Calculated properties

Crystal & Symmetry & Case & Functional & Volume [Å³ per atom] & lab value \\
\hline
tetragonal Hf₂FePtSb₂ & I-42d, tetragonal & +2.4% isotropic strain within the (001) plane & DFT-PBEsol & 20.1 & - \\
monoclinic TlCuTiS₃ & P2₁/m, monoclinic & - & DFT-r2SCAN & 20.8 & - \\
Au4Ni & I4/mmm & - & EAM (force field) & 15.8 & - \\
monoclinic Ag₂CdSiSe₂Te₂ & Pm, monoclinic & - & DFT-PBEsol & 27.6 & - \\
tetragonal V₈FeCoZn₂ & I4/mmm, tetragonal & - & DFT-PBEsol & 12.6 & - \\
GdAsO4 & I41/a & - & r2SCANh & 12.0 & - \\
C2H9N4O4As & Cc & - & r2SCAN+D3(BJ) & 9.1 & - \\
hexagonal Zn₃PdGa₂Al₃ & P-62m, hexagonal & - & PET-MAD-S 1.6 (machine-learned potential) & 15.9 & - \\
orthorhombic titanium monosilicide (TiSi) & Cmmm, orthorhombic & under uniaxial strain of +1.5% in the [001] direction & DFT-HSE06 & 14.4 & - \\
rhombohedral Y₂Zn₁₇ & R-3m, rhombohedral & +2.4% isotropic strain within the (0001) plane & optB86b-vdW & 16.2 & unstrained Y2Zn17 (R-3m): volume = 16.07 Å³/atom (diffraction) \\
tetragonal Ti₂FePdBi₂ & I-42d, tetragonal & 2.5 GPa & DFT-PBEsol & 18.7 & - \\
trigonal In₇GaSe₅S₃ & P3m1, trigonal & 3 GPa & r2SCAN+D3(BJ) & 25.6 & - \\